Q: What does optB86b-vdW give for hexagonal NbB2?
A: The E_form is -0.75 eV per atom.
As measured, it has a formation enthalpy of -251.2 kJ/mol (298 K).

Q: What does PBEsol give for MnCoPdNi [Pmmm] (remark: without LO-TO splitting)?
A: The highest phonon wavenumber at q = 0 (without LO–TO splitting) is 273 1/cm.

Q: What does HSE06 give for Al2CS [P3m1] ((11-20) plane strained biaxially by -2.4%)?
A: The theoretical direct gap E_g,dir is 3.312 eV.

Q: What does mBJ give for Sr3HfTiO7 [I4mm]?
A: The theoretical direct gap E_g,dir is 3.207 eV.

Task: estimate the PBE+U result for LiMn2N2F2 [Cm] (remark: not the ground state).
Answer: reciprocal of the direction-averaged inverse hole effective mass 6.707 m_0 and largest local spin magnetic moment μ_spin 4.091 Bohr magnetons

Q: What does HSE06 give for TiSiO4 [Pmn21]?
A: The theoretical direct gap E_g,dir is 3.174 eV.

Task: estimate the PBEsol result for ordered PdGe0.5Si0.5 [Pmc2_1] (-1% strain applied along the [001] axis).
Answer: atomic volume 15.1 Å³/atom

Q: What does PBE give for ZrSi [Fm-3m]?
A: The atomic volume is 19.6 Å³/atom.
Experimentally, ZrSi (Cmcm) has a volume of 17.49 Å³/atom (diffraction).

Q: What does SevenNet-0+D3(BJ) (machine-learned potential) give for ordered Ta0.5Nb0.5P [Imm2]?
A: The Hill-averaged shear modulus G_H is 79.29 GPa, the VRH-averaged elastic modulus E is 211.6 GPa, the Poisson's ratio (Hill) is 0.335, the v_L (polycrystal) is 5.969 km/s, the transverse elastic wave velocity in the polycrystal is 2.976 km/s and the Debye temperature from elastic constants is 398.1 K.

Task: estimate the GFN1-xTB (tight binding) result for Si3C [P-4m2] ((001) plane strained biaxially by +3.6%).
Answer: atomic volume 16.6 Å³/atom

Q: What does PET-OMat-S (machine-learned potential) give for ordered Ga0.6Al0.4P0.4Sb0.6 [Cm]?
A: The E_form is -0.25 eV per atom.

Task: estimate the LDA result for GeSiO4 [P21] (+3% biaxial strain in the (001) plane, other dimensions held).
Answer: mean in-plane stress (negative in compression) 1.245 GPa

Task: estimate the PBEsol result for Pb2GaTaN4 [P4mm].
Answer: a-axis lattice constant 3.898 angstrom, cell length c 7.702 angstrom, mass per unit volume 10.23 g/cc, average nearest-neighbor distance ⟨d_NN⟩ 2.054 angstrom, min. Pb–1NN distance 2.250 angstrom and distance from lead to the furthest atom in its first coordination sphere 2.410 angstrom

Task: estimate the PBE result for MnPt3 [P4/mmm] (remark: not the ground state).
Answer: atomic volume 15.1 Å³/atom
Measurements on MnPt3 (Pm-3m) find a volume of 14.83 Å³/atom (diffraction).

Q: What does PBEsol give for ordered Sc0.6In0.2Ga0.2N [I4mm] (+1% axial strain along [001] at fixed cross-section)?
A: The average nearest-neighbor distance ⟨d_NN⟩ is 2.177 angstrom, the min. Sc–1NN distance is 2.140 angstrom and the distance from scandium to the furthest atom in its first coordination sphere is 2.370 angstrom.

Q: What does PBE give for a freestanding sheet of Mg2SiSe6S?
A: The E_form is -0.52 eV per atom.

Task: estimate the PBE result for ordered LiCl0.8Br0.2 [I4/mmm].
Answer: m_e* 0.39 m_0

Task: estimate the BLYP result for ordered Ga0.5Al0.5N [P3m1] (+1% biaxial strain in (0001), no Poisson relaxation).
Answer: theoretical direct gap E_g,dir 2.481 eV

Q: What does rev-vdW-DF2 give for NbWS2Te2 [P3m1]?
A: The theoretical band gap is 0.00 eV.

Q: What does PBE give for Sr2TiMnO6 [P4/mmm] (remark: not the ground state)?
A: The net magnetic moment μ is 0.30 μ_B/atom.

Q: What does rev-vdW-DF2 give for CsCl-type ScPt?
A: The atomic volume is 17.7 Å³/atom.
Measurements on ScPt (Pm-3m) find a volume of 17.48 Å³/atom (diffraction).

Q: What does PBEsol+U give for FeOF [Pmn2_1]?
A: The net magnetic moment μ is 0.00 μ_B/atom.

Q: What does GLLB-SC give for InGaO3 [R3c] ((0001) plane strained biaxially by +1.5%)?
A: The m_e* is 0.23 m_0.

Q: What does r2SCAN give for a freestanding sheet of ordered MoS0.5Se1.5 (in-plane ε_xx = ε_yy = +0.8%) (remark: doubtful)?
A: The E_vac − E_VBM is 5.87 eV.

Q: What does PBE give for GaAlO3 [Pm-3m]?
A: The E_form is -1.56 eV per atom.

Q: What does PBEsol give for K2ZnZrO4 [F-43m] (pressure: 3 GPa)?
A: The atomic volume is 21.1 Å³/atom.

Task: estimate the rSCAN result for CoNiGeSi [Pmmm].
Answer: atomic volume 11.4 Å³/atom

Q: What does WC give for CaMgCo2Al8 [Cmmm]?
A: The near-Fermi-level density of states (DOS, window half-width ≈ 0.4 eV) is 0.294 states/eV per atom.

Q: What does PBE give for Ni?
A: The near-Fermi-level density of states (DOS, window half-width ≈ 0.2 eV) is 1.673 states/eV per atom, the average band velocity magnitude at E_F is 2.822 10⁵ m/s, the spin polarization P close to the Fermi level is -78.99 %, the Hill-averaged shear modulus G_H is 96.21 GPa, the VRH-averaged elastic modulus E is 249.0 GPa and the c11 is 281.8 GPa.
In the lab, it shows a shear modulus of 80 GPa, a Young's modulus of 199.5 GPa (fcc) and a C11 of 250 GPa (298 K).

Task: estimate the HSE06 result for Ru4Ge3Si [R3] (remark: doubtful: the step to a band edge, which was taken from another method's bands, may not hold here).
Answer: theoretical band gap 0.57 eV

Task: estimate the PBE result for Zr3TaC4 [R-3m].
Answer: near-Fermi-level density of states (DOS, window half-width ≈ 0.2 eV) 0.246 states/eV per atom

Q: What does PBE+D3(BJ) give for MgSnO2 [Imma] (remark: doubtful)?
A: The m_e* is 0.40 m_0.